First-principles data

Within r²SCAN+D3, Na$_{2}$B$_{8}$O$_{13}$ (P2$_{1}$/c) is found to have a volume of 10.2 Å3/atom. Experiment gives it a volume of 10.47 Å³/atom (diffraction).

Within LAK, rock-salt LaTe is found to have a G (polycrystalline average) of 20.6 GPa, an E$_{iso}$ of 54.5 GPa, an isotropic Poisson ratio ν of 0.326, a C$_{11}$ of 127 GPa, a C$_{12}$ of 14.8 GPa and a C$_{13}$ of 14.8 GPa.

Co3Sn2S2 (R-3m) was studied in revPBE, where its unit cell dimension a equals 5.429 Å and its c-axis length equals 13.254 Å. Measurements on it find a = 5.37, c = 13.193 Å (295 K, powder neutron diffraction).

Within vdW-DF-cx, CdI2-type CoBr$_{2}$ (remark: in its own antiferromagnetic order) is found to have a magnetic moment of 0.00 μB per atom.

Nd$_{4}$InSbS$_{9}$ (P4$_{3}$2$_{1}$2) was studied in DFT-PBEsol, where its heat of formation equals -1.56 eV/atom.

Within r²SCANh, scheelite SrWO$_{4}$ (remark: the highest of several in any direction) is found to have a long-wavelength LO phonon frequency ω$_{LO}$ of 920 cm⁻¹.

Within r²SCAN0, Reuss's bound, as under hydrostatic pressure, Na$_{2}$Mg(CO$_{3}$)$_{2}$ (R$\bar{3}$) is found to have a bulk modulus B of 76 GPa. In experiments on it, the bulk modulus is 71.1 GPa (single crystal, synchrotron single-crystal XRD in a diamond-anvil cell to 13.7 GPa).

Within DFT-r2SCAN, CaZnOS (P6$_{3}$mc) is found to have a heat of formation of -2.10 eV/atom.

half-Heusler ZrNiSn (F-43m) was studied in optB88-vdW, where its bulk modulus B equals 124 GPa.

cubic Mg$_{2}$Sn was studied in DFT-PBE, where its heat of formation equals -0.19 eV/atom. In experiments on Mg2Sn (Fm-3m), the formation enthalpy is -76.57 kJ/mol (antifluorite, 300 K).

Within MACE-MPA-0 (a learned potential that was trained on PBE), at its own relaxed structure and not DFT's, YAl$_{2}$ (Fd$\bar{3}$m) is found to have a heat of formation of -0.53 eV/atom. Experiment gives it a formation enthalpy of -160 kJ/mol (give or take 0.026, at 298 K, by high-temperature Calvet calorimetry).

KEuPSe$_{4}$ (P2$_{1}$/m) was studied in B3LYP, where its heat of formation equals -1.13 eV/atom.

CsCl-type TlCl was studied in vdW-DF-cx, where its heat of formation equals -1.08 eV/atom. Measurements on it find a formation enthalpy of -204 kJ/mol (cubic, 298 K).

Within r²SCAN+rVV10, HgTe (F-43m) is found to have an energy of cohesion of 1.78 eV/atom. Measurements on it find a cohesive energy of 295 kJ/mol, or 1.53 eV per atom (heats of formation).

hcp Tb (P63/mmc) was studied in r²SCANh (remark: 4f moments left out), where its magnetic moment equals 0.68 μB per atom. In experiments on it, the saturation moment per atom is 9.34 μB (magnetization).

Within r²SCAN0, zinc-blende AlSb is found to have a top Γ-point phonon frequency ν$_{max}$ with the long-range dipole-dipole (LO-TO) correction of 346 cm⁻¹ and a long-wavelength LO phonon frequency ω$_{LO}$ of 346 cm⁻¹. As measured, it has a zone-centre LO phonon of 340 cm⁻¹ (300 K).

Within PBE+D3, Eu3Sb4S9 (Pnma) is found to have a unit cell dimension a of 16.074 Å, a length of lattice vector b of 3.982 Å and a c-axis length of 23.259 Å. When it is measured, a = 16.495, b = 4.031, c = 23.843 Å (diffraction, on the paper's own axes).

Within vdW-DF3-opt2, Ti$_{2}$InC MAX phase is found to have a G (polycrystalline average) of 102 GPa, an E$_{iso}$ of 244 GPa, an isotropic Poisson ratio ν of 0.200, a C$_{11}$ of 295 GPa, a C$_{12}$ of 70.6 GPa and a C$_{13}$ of 59.6 GPa.

Within BEEF-vdW, Mg$_{10}$Si$_{3}$O$_{14}$(OH)$_{4}$ (Pnn2) is found to have a volume of 9.3 Å3/atom. When Mg10Si3O14(OH)4 (Pnn2) is measured, the volume is 8.94 Å³/atom (diffraction).

Rb$_{2}$CO$_{3}$ (P2$_{1}$/c) was studied in rVV10, where its unit cell dimension a equals 5.903 Å, its length of lattice vector b equals 10.213 Å, its c-axis length equals 7.125 Å and its lattice angle β equals 99.07 degrees.

Within rev-vdW-DF2, alpha-PdSn$_{2}$ is found to have a unit cell dimension a of 6.554 Å and a c-axis length of 24.701 Å. Measurements on it find a = 6.49, c = 24.39 Å (low-temperature, tI48).

ErPt$_{2}$ (Fd$\bar{3}$m) was studied in optB88-vdW, where its heat of formation equals -1.14 eV/atom. In the lab, it shows a formation enthalpy of -323.3 kJ/mol (powder, direct synthesis calorimetry).

Within optB88-vdW, BaZnF$_{4}$ (Cmc2$_{1}$) is found to have a bulk modulus B of 59 GPa.

Within r²SCAN+rVV10 with independent particles and HSE06's gap, where absorption reaches 1 per μm, InSb$_{2}$Se$_{4}$Br (C2/m) (using the r2SCAN-rVV10 relaxed structure) (remark: by direct transitions alone, 0.11 eV above the indirect gap) is found to have a calculated E$_{g}$ (optical) of 1.71 eV. When it is measured, the band gap is 1.35 eV (UV-vis diffuse reflectance).

Within MS2, Cs2SO4 (Pnma) is found to have a heat of formation of -1.93 eV/atom. In experiments on it, the formation enthalpy is -339.38 kcal/mol, or -2.1024 eV/atom (II, single crystal).

full-Heusler Ru$_{2}$MnSi was studied in OFR2, where its volume equals 12.6 Å3/atom.

Within vdW-DF3-opt2, ZrSe$_{3}$ (P2$_{1}$/m) is found to have a volume of 23.6 Å3/atom. When ZrSe3 (P21/m) is measured, the volume is 23.74 Å³/atom (diffraction).

UAs$_{2}$ (P4/nmm) was studied in RPBE, where its unit cell dimension a equals 3.995 Å and its c-axis length equals 8.156 Å. Experiment gives it a = 3.954, c = 8.116 Å (Cu2Sb type (C38), X-ray powder diffraction).

Within BEEF-vdW, SiS2-type BeBr$_{2}$ is found to have a volume of 30.3 Å3/atom. Experimentally, it has a volume of 26.77 Å³/atom (diffraction).

C14 TaMn$_{2}$ was studied in AM05, where its magnetic moment equals 0.00 μB per atom.

Within HISS, CsO12Se2Ta3 (P-3m1) (r²SCAN-relaxed geometry) is found to have a calculated min. direct gap of 4.96 eV.

tetragonal BaWO$_{4}$ was studied in DFT-PBEsol, where its unit cell dimension a equals 5.608 Å and its c-axis length equals 12.554 Å. Measurements on it find a = 5.64, c = 12.689 Å (tetragonal).